Computed values

At the r2SCAN+D3(BJ) level, HfSnS4 [P3m1, No. 156] (+0.75% [1-100]/[11-20] shear strain) (remark: doubtful) shows a conduction-band effective mass of 0.56 m_0.
At the DFT (r2SCAN) level, Sc3AlO6 [Cm, No. 8] (remark: doubtful: it includes the strain energy of another functional's geometry) shows a formation energy of -3.58 eV/atom.
According to DFT (r2SCAN), TaRuN2 [P3m1] (at 10 GPa) has an average DOS within approximately ±0.2 eV of the Fermi level of 0.681 states/eV per atom.
At the DFT (PBE) level, TaIrO4 [Cmmm, No. 65] shows an average DOS within approximately ±0.2 eV of the Fermi level of 0.248 states/eV per atom.
At the DFT (PBEsol) level, KCdCl3 [Pm-3m, No. 221] shows an average volume per atom of 27.4 Å³/atom.
At the DFT-LDA level, CuScO2 [R3m] (at 1.5 GPa) shows an average volume per atom of 11.8 Å³/atom. In the lab, CuScO2 (P63/mmc) at ambient pressure shows a volume of 12.79 Å³/atom (300 K, diffraction).
At the LDA+SOC level, rock-salt LaBi (constrained to the LaSb lattice) shows an average DOS within approximately ±0.2 eV of the Fermi level of 0.218 states/eV per atom and an average Fermi velocity of 4.097 10⁵ m/s.
According to vdW-DF-cx, zinc-blende GaP [F-43m, No. 216] has an average volume per atom of 20.2 Å³/atom. In experiments on GaP (F-43m), the volume is 20.24 Å³/atom (diffraction).
According to PW91, ordered Ta0.5Nb0.5Sb [Imm2, No. 44] has an average volume per atom of 21.8 Å³/atom.
According to DFT (PBE), V3Mn3Ga2N2 [P-4m2, No. 115] (-1.5% equibiaxial strain in (110)) has a lattice strain perpendicular to the (110) planes of 1.387 %.
At the DFT (r2SCAN) level, CuPt-ordered GaP0.5As0.5 [R3m, No. 160] shows an average volume per atom of 21.5 Å³/atom.
According to LAK, BC8 Sn has an average DOS within approximately ±0.2 eV of the Fermi level of 0.209 states/eV per atom.
According to DFT (PBEsol), a 2D slab of V3SSe2Te3 (constrained to the Pt3SSe2Te3 lattice) has a magnetic moment per atom of 0.43 Bohr magnetons per atom.
According to SevenNet-0 (machine-learned potential), In2YAl3N6 [Cm] has a lowest optical phonon frequency at Γ (imaginary shown as negative) of 85.96 cm^-1.
At the EAM (force field) level, NiAgCu [P3m1, No. 156] shows an average volume per atom of 13.8 Å³/atom.
According to DFT (PBEsol), Pb2ZrSnO6 [Cm, No. 8] (+1.2% equibiaxial strain in (001)) has a theoretical E_g of 2.49 eV.